Simulation summary

DFT-PBEsol predicts that PtS2 (space group Pa-3) has a volume of 16.4 Å³ per atom. In experiments on PtS2 (P-3m1), the volume is 18.26 Å³/atom (diffraction).
DFT-PBE gives an ultrathin sheet of orthorhombic Mo1 Se4 W1 (space group Pmma) (layer count 1) a calculated smallest direct gap of 1.551 eV. Experimentally, bulk Mo1 Se4 W1 (alloy, P63/mmc) has a smallest direct gap of 1.56 eV (optical absorption at room temperature).
PBEsol+D3(BJ) predicts that Cd substituting for In in In2GaAlO6 (space group P-6m2) (1 in 6) has a calculated widest gap near the Fermi level of 1.799 eV and a calculated gap between filled and empty levels of 0.000 eV.
DFT-PBEsol gives the (100) surface of monoclinic CoGe (space group C2/m) (5.7 Å film) a density of states within about 0.2 eV of the Fermi level of 0.833 states/eV per atom.
revPBE gives monoclinic Hf1 N3 Nb1 Zr1 (space group C2) a density of states within about 0.4 eV of the Fermi level of 0.338 states/eV per atom.
DFT-PBEsol predicts that rhombohedral Bi1 Ni2 Sb1 Y2(11-20) surface (space group R3m) (film thickness 4.5 Å) has an electron affinity of 3.19 eV.
DFT-PBEsol gives cotunnite-type ThS₂(001) surface (film thickness 4.3 Å) a mean distance to the nearest neighbour of 2.760 Å, a distance between the film's outermost nuclei of 2.690 Å and a shortest distance between two atoms of 2.760 Å.
DFT-PBEsol gives cotunnite-type BaH₂(001) surface (film thickness 11.6 Å) a distance between the film's outermost nuclei of 9.802 Å and a shortest distance between two atoms of 2.546 Å.
DFT (LDA) predicts that monoclinic As4 K1 Rb1 Re4 (space group C2/m) has a shortest distance between two atoms of 2.470 Å.
DFT-r2SCAN gives trigonal N2 Nb1 Ti1(10-10) surface (space group P-3m1) (film thickness 10.1 Å) a density of states within about 0.2 eV of the Fermi level of 0.511 states/eV per atom.
LAK predicts that an ultrathin sheet of Sb2 Te3 has an ionization potential of 5.00 eV.
DFT-r2SCAN predicts that Si3GeN4O2 (space group P1) (remark: doubtful) has a hole mass (harmonic mean over directions) of 2.859 m_e.